* cubic Pb₃P₄ in No. 215: HSE06 calculated band gap 0.6 eV
* cubic Ir₂Ta in No. 227: SevenNet-l3i5 (machine-learned potential) (remark: without LO-TO splitting) top optical phonon 286 cm-1
* Na2CdMnCl6 in R3: LDA largest spin moment on one atom 4.226 μB, magnetocrystalline anisotropy (positive for an easy axis) -0.003 meV/atom, magnetocrystalline anisotropy per volume (positive for an easy axis) -0.019 MJ/m³, orbital moment of the most magnetic element 0.006 μB
* NaHSe in P21/m, +0.75% shear strain between [001] and [010]: HISS mean electron mass 0.29 m_e
* Fe5CoGa2 in Pbam, -1.5% uniaxial strain along [100]: PBEsol density of states within about 0.4 eV of the Fermi level 0.759 states/eV per atom, spin polarisation near the Fermi level -51.09 %, largest spin moment on one atom 2.416 μB, energy relative to the unstrained cell 1.554 meV/atom, uniaxial stress, positive in tension -2.877 GPa
* Ba3Bi2O7 in I4/mmm: HSE06 density of states within about 0.4 eV of the Fermi level 0.107 states/eV per atom
* hexagonal CoTiGe in No. 189: MS2 net moment 0.3 μB/atom
* cubic AgSrBaP in No. 216: PBEsol lowest optical phonon at the zone centre (negative if imaginary) 83.00 cm⁻¹, onset of strong absorption (10 per μm) 0.621 eV, reflectance at 589 nm 35.56 %, refractive index at 589 nm 3.604, extinction coefficient at 589 nm 1.083, refractive index at 193 nm 0.966
* Mg4Nb2O9 in P63/m: r2SCAN volume 11 Å³/atom; vs lab value: Mg4Nb2O9 (P-3c1): volume = 10.79 Å³/atom (diffraction)
* SrMgAg2In2 in P-3m1, +1% biaxial strain in the (0001) plane: HSE12s volume 26 Å³/atom
* MgMnBr6 in P312: AM05 volume 25 Å³/atom
* pyrochlore Pt₂Lu₂O₇, -3.6% biaxial strain in the (111) plane: mTASK calculated smallest direct gap 2.485 eV
* Zr2TaNbGe2 in Immm, +2.4% biaxial strain in the (001) plane, other dimensions held: r2SCAN mean distance to the nearest neighbour 2.821 Å, shortest distance from Zr to its first shell of neighbours 2.850 Å, longest distance from Zr to its first shell of neighbours 2.866 Å
* ZnTiO3 in Pnma, on the lattice of CdTiO3: HSE06 onset of strong absorption (10 per μm) 3.918 eV, reflectance at 589 nm 17.40 %, refractive index at 589 nm 2.432, extinction coefficient at 589 nm 0.000, refractive index at 193 nm 2.091, extinction coefficient at 193 nm 1.167
* cubic GaAlHf₆N in No. 216: PET-OMat-S (machine-learned potential) volume 19 Å³/atom
* cubic SnHgSr₂ in No. 225: PBEsol volume 31 Å³/atom
* cubic copper(I) arsenide (Cu₃As) in No. 223: PBEsol+SOC (remark: doubtful) density of states within about 0.2 eV of the Fermi level 0.275 states/eV per atom
* cubic Au₂MnCd in No. 225: TM volume 17 Å³/atom
* Hf2Co3Si in P63/mmc: PBEsol elastic constant C33 379.2 GPa, elastic constant C44 62.82 GPa, Poisson's ratio (Hill average) 0.295, longitudinal speed of sound in a polycrystal 5.398 km/s, transverse speed of sound in a polycrystal 2.910 km/s, elastic Debye temperature 409.3 K
* M'-LuTaO4 in P2/c, -1% biaxial strain in the (100) plane: r2SCAN calculated band gap 4.5 eV
* orthorhombic GaAu₂Mg₂ in No. 71: PBEsol density of states within about 0.2 eV of the Fermi level 0.279 states/eV per atom
* BaSrPbRuO6 in F-43m: PBEsol+DMFT (remark: not the ground state) calculated band gap 0.0 eV
* tetragonal IrMn₄Ta₅ in No. 123, +1.2% uniaxial strain along [110]: PET-OMat-S (machine-learned potential) energy relative to the unstrained cell 1.259 meV/atom, uniaxial stress, positive in tension 2.330 GPa
* monoclinic HfZr₃Se₂Te₆ in No. 10, +1.2% biaxial strain in the (010) plane: r2SCAN+rVV10 longest distance from Te to its first shell of neighbours 2.928 Å, strain normal to the (010) plane -0.344 %
* hexagonal Sn₂InAg₉ in No. 187: PBEsol lattice constant a 3.035 Å, lattice constant c 27.93 Å, density 9.859 g/cm³, mean distance to the nearest neighbour 2.874 Å
* B1 cadmium(II) selenide, -0.75% uniaxial strain along [001]: r2SCAN density 6.920 g/cm³, mean distance to the nearest neighbour 2.824 Å, shortest distance from Cd to its first shell of neighbours 2.824 Å, longest distance from Cd to its first shell of neighbours 2.851 Å, mean transverse strain 0.209 %; vs lab value: unstrained CdSe (P63mc): density = 5.74 g/cm³ (300 K)
* C7H5P in Pc: HSE06+D3 mean electron mass 2.21 m_e
* triclinic C₆H₇ClO₃ in No. 1: HLE17 calculated band gap 6.1 eV
* monoclinic C₆H₂Cl₂O₄ in No. 14, at 6 GPa: r2SCAN+D3(BJ) lattice constant a 7.259 Å, lattice constant b 5.335 Å, lattice constant c 8.768 Å, density 2.467 g/cm³, mean distance to the nearest neighbour 1.258 Å, shortest distance from H to its first shell of neighbours 1.002 Å; vs lab value: C6H2Cl2O4 (P21/c): a = 7.534 Å (single crystal, 100 K, single-crystal X-ray diffraction, on the paper's own axes)
* monoclinic Nb₂Rb₃S₁₁ in No. 15: r2SCAN (remark: doubtful: the differences between the cells may be largely numerical noise or rounding) mean electron mass 3.77 m_e
* hexagonal calcium difluoride (CaF₂) in No. 194, at 12 GPa: HSE06 calculated smallest direct gap 8.827 eV; vs lab value: CaF2 (fluorite, Fm-3m) at ambient pressure: smallest direct gap = 11.7 eV (single crystal, Γ15-Γ1 interband transition, above exciton peak, reflection spectra)
* orthorhombic MoTaCr₂C₄ in No. 25, Pmm2 order with 44% unlike pairs: PBEsol volume 9 Å³/atom